Calculated properties

PBEsol gives Al1 N3 Sc2 (C2/m) (remark: doubtful: the gap is so narrow that the bands may be inverted) a CBM effective mass of 0.22 m_e. PBE predicts that Zn5S3Se2 (R3m) (+3% biaxial strain in the (10-10) plane) has an energy difference ΔE with respect to the unstrained lattice of 14.36 meV atom⁻¹ and a ⟨σ∥⟩ (tension positive) of 3.443 GPa. PBEsol predicts that In1 N6 Sc4 Y1 (Cm) (+3.6% shear, axes [010] and [001]) (remark: doubtful) has a low-frequency dielectric constant of 58.4. PET-OMAD-S (machine-learned potential) gives CoAuSi4 (R-3m) (-0.8% biaxial strain in the (10-10) plane) an energy difference ΔE with respect to the unstrained lattice of 1.247 meV atom⁻¹ and a ⟨σ∥⟩ (tension positive) of -1.637 GPa. MACE-MPA-0 (machine-learned potential) predicts that Ga6 Ir6 Mg1 (P6/mmm) (at 16 GPa) has a cell volume per atom of 15.0 Å³/atom. PBEsol predicts that Hf1 O8 Ti1 Zr2 (P-42m) (under biaxial strain of +0.75% in the (001) plane) has a theoretical Eg of 3.27 eV. PBEsol predicts that B1 Be2 F2 K1 O3 (R32) (at 5 GPa) (remark: without LO-TO splitting) has a top zone-centre optical mode of 1304 cm⁻¹. PBEsol predicts that Hf4TiC2N3 (R3m) has a lowest Γ-point phonon frequency excluding acoustic modes (imaginary reported as negative) of 84.25 cm⁻¹. MACE-MPA-0 (machine-learned potential) gives MgTiCo6C2 (P4/mmm) (-2% uniaxial strain along [100]) a cell volume per atom of 10.5 Å³/atom. GW (G0W0 from PBEsol) predicts that zirconium titanate (ZrTiO4) (Cmmm) (under biaxial strain of -2% in the (001) plane) has a theoretical Eg of 3.58 eV. In the lab, unstrained ZrTiO4 (alloy, Pbcn) shows a band gap of 3.65 eV (diffuse reflectance at room temperature). PBE+U predicts that Eu1 P1 Rh1 (P213) has a cell volume per atom of 21.0 Å³/atom. PBE predicts that CrB-type tungsten monoboride has an electronic DOS in a window of about ±0.2 eV centered on the Fermi energy of 0.403 states/eV per atom and an average electron speed at the Fermi level of 6.623 10⁵ m/s. optB88-vdW predicts that Al1 Ga2 In1 O6 (Cm) (under biaxial strain of -1.5% in the (010) plane) has a theoretical Eg of 2.12 eV. rigid-ion Morse (force field) predicts that tetragonal perovskite barium metatitanate (under biaxial strain of +2% in the (001) plane) (remark: doubtful) has an energy difference ΔE with respect to the unstrained lattice of 6.295 meV atom⁻¹ and a ⟨σ∥⟩ (tension positive) of 3.807 GPa. r2SCAN gives C2 Nb1 Si1 (P63mc) a cell volume per atom of 12.3 Å³/atom. MACE-MPA-0 (machine-learned potential) predicts that Al1 Fe2 In1 Sc4 (Pmmm) (under biaxial strain of +1.2% in the (010) plane) has an energy difference ΔE with respect to the unstrained lattice of 2.500 meV atom⁻¹ and a ⟨σ∥⟩ (tension positive) of 1.786 GPa.